Simulation summary

Compound & Space group & System & Theory & Result & measured \\
\hline
Al2CuNi & P4/mmm & (110) face, 8.2 Å film & GGA-PBE & mean nearest-neighbour distance 2.491 Å; film thickness (nucleus to nucleus) 6.360 Å; shortest interatomic distance 2.413 Å & - \\
Pb3ZrTi2O9 & Cmm2 & neutral Zr-on-Ti antisite, 30-atom cell, from the pure elements & r²SCAN & defect formation energy -0.57 eV & - \\
α-GeSe & Pnma & sheet, 2 layers & HSE06@PBE & E_vac − E_CBM 3.30 eV & GeSe (Pnma): electron affinity = 4.27 eV (ionisation energy less the band gap) \\
Pt3S2Se4 & P3m1 & - & DFT-LDA & average DOS within approximately ±0.4 eV of the Fermi level 0.236 states/eV per atom & - \\